DFT results

crystal, symmetry, system, functional, atomic volume [Å³/atom], experiment
Y2Ru2GeSi, Pmn2_1, -, PET-OMat-S (machine-learned potential), 18.4, -
Mg2GeO4, P-3m1, -1.6% [11-20] uniaxial strain, PBE, 11.3, unstrained Mg2GeO4 (Fd-3m): volume 10.01 Å³/atom (diffraction)